Calculated properties

AuFePd6 [P4/mmm] / EAM (force field) / shear modulus (Hill average): 48.64 GPa / Young's modulus (Hill average): 134.4 GPa / elastic constant C11: 228.6 GPa / elastic constant C12: 170.7 GPa / elastic constant C13: 170.4 GPa / elastic constant C33: 220.4 GPa
ordered CdS0.2Se0.4Te0.4 [R3m] / Stillinger-Weber (force field) / shear modulus (Hill average): 25.84 GPa / Young's modulus (Hill average): 65.87 GPa / elastic constant C11: 83.16 GPa / elastic constant C12: 30.99 GPa / elastic constant C13: 29.54 GPa / elastic constant C33: 92.33 GPa
ordered Ga0.5Al0.5As0.5Sb0.5 [R3m] / PET-OMat-S (machine-learned potential) / shear modulus (Hill average): 31.09 GPa / Young's modulus (Hill average): 77.74 GPa / elastic constant C11: 95.32 GPa / elastic constant C12: 29.96 GPa / elastic constant C13: 26.96 GPa / elastic constant C33: 109.0 GPa
ordered Sn0.0625Ge0.0625Si0.875 [P-42m] / GGA-PBEsol / shear modulus (Hill average): 56.50 GPa / Young's modulus (Hill average): 139.4 GPa / elastic constant C11: 144.7 GPa / elastic constant C12: 58.69 GPa / elastic constant C13: 58.74 GPa
ordered Si0.5Sn0.5 [F-43m] / MACE-MPA-0 (machine-learned potential) / shear modulus (Hill average): 26.16 GPa / Young's modulus (Hill average): 69.75 GPa / elastic constant C11: 96.03 GPa / elastic constant C12: 56.60 GPa / elastic constant C44: 31.61 GPa / Poisson's ratio (Hill average): 0.333
ordered AlAs0.5Sb0.5 [P-4m2] / PET-OMat-S (machine-learned potential) / shear modulus (Hill average): 32.76 GPa / Young's modulus (Hill average): 82.57 GPa / elastic constant C11: 107.7 GPa / elastic constant C12: 22.60 GPa / elastic constant C13: 42.12 GPa / elastic constant C33: 87.75 GPa
GeO8Ti3 [C2/m] / rigid-ion Morse (force field) / shear modulus (Hill average): 138.7 GPa / Young's modulus (Hill average): 348.8 GPa / Poisson's ratio (Hill average): 0.257 / longitudinal speed of sound in a polycrystal: 9.528 km/s / transverse speed of sound in a polycrystal: 5.448 km/s / elastic Debye temperature: 831.2 K
Li [Fm-3m] / MEAM (force field) / shear modulus (Hill average): 5.62 GPa / Young's modulus (Hill average): 14.75 GPa / energy relative to the R-3m structure: -0.29 meV/atom / Poisson's ratio (Hill average): 0.311 [experiment: Li (Im-3m): shear modulus 4.24 GPa; Li (bcc, Im-3m): Young's modulus 11.47 GPa (83 K), Poisson's ratio 0.359]
alpha-Sn [Fd-3m] / GGA-PBE / shear modulus (Hill average): 20.50 GPa / Young's modulus (Hill average): 51.64 GPa / elastic constant C11: 55.04 GPa / elastic constant C12: 26.17 GPa / elastic constant C44: 25.92 GPa / Poisson's ratio (Hill average): 0.260 [experiment: C11 69 GPa (cubic, single crystal), C12 29 GPa (diamond), C44 32 GPa (inelastic neutron scattering data); Sn (I41/amd): shear modulus 20 GPa; Sn (beta (white tin), I41/amd): Poisson's ratio 0.33; Sn (β, I41/amd): Young's modulus 54 GPa]
Al2AsInP2 [P3m1] / SevenNet-l3i5 (machine-learned potential) / shear modulus (Hill average): 32.67 GPa / Young's modulus (Hill average): 83.35 GPa / elastic constant C11: 111.4 GPa / elastic constant C12: 40.09 GPa / elastic constant C13: 31.65 GPa / elastic constant C33: 127.9 GPa
PbHgTe2 [P4/mmm], on the lattice of CdHgTe2 / GGA-PBEsol / shear modulus (Hill average): 20.81 GPa / Young's modulus (Hill average): 57.52 GPa / elastic constant C11: 112.0 GPa / elastic constant C12: 92.84 GPa / elastic constant C13: 38.32 GPa / elastic constant C33: 169.7 GPa
Al2CoTi [Fm-3m] / MACE-MPA-0 (machine-learned potential) (remark: doubtful: the cell is unstable against strain in DFT) / shear modulus (Hill average): 33.89 GPa / Young's modulus (Hill average): 94.29 GPa / elastic constant C11: 161.3 GPa / elastic constant C12: 135.9 GPa / elastic constant C44: 63.81 GPa / Poisson's ratio (Hill average): 0.391
Si2CO6 [C2] / SevenNet-l3i5 (machine-learned potential) / shear modulus (Hill average): 60.57 GPa / Young's modulus (Hill average): 142.1 GPa / Poisson's ratio (Hill average): 0.173 / longitudinal speed of sound in a polycrystal: 7.377 km/s / transverse speed of sound in a polycrystal: 4.640 km/s / elastic Debye temperature: 688.7 K
antifluorite Mg2Pb / SevenNet-0 (machine-learned potential) / shear modulus (Hill average): 13.61 GPa / Young's modulus (Hill average): 35.81 GPa / elastic constant C11: 46.72 GPa / elastic constant C12: 25.21 GPa / elastic constant C44: 15.93 GPa / Poisson's ratio (Hill average): 0.316 [experiment: shear modulus 28.3 GPa, Young's modulus 68.2 GPa, C11 71.7 GPa, C12 22.1 GPa, C44 30.9 GPa, Poisson's ratio 0.21]
ordered Cd3Sb1.5As0.5 [R-3m] / MACE-MPA-0 (machine-learned potential) / shear modulus (Hill average): 5.33 GPa / Young's modulus (Hill average): 15.20 GPa / elastic constant C11: 38.39 GPa / elastic constant C12: 29.79 GPa / elastic constant C13: 30.86 GPa / elastic constant C33: 49.58 GPa
ordered InGa0.5Al0.5O3 [R3] / SevenNet-0 (machine-learned potential) / shear modulus (Hill average): 69.15 GPa / Young's modulus (Hill average): 183.1 GPa / elastic constant C11: 293.9 GPa / elastic constant C12: 142.0 GPa / elastic constant C13: 109.5 GPa / elastic constant C33: 258.9 GPa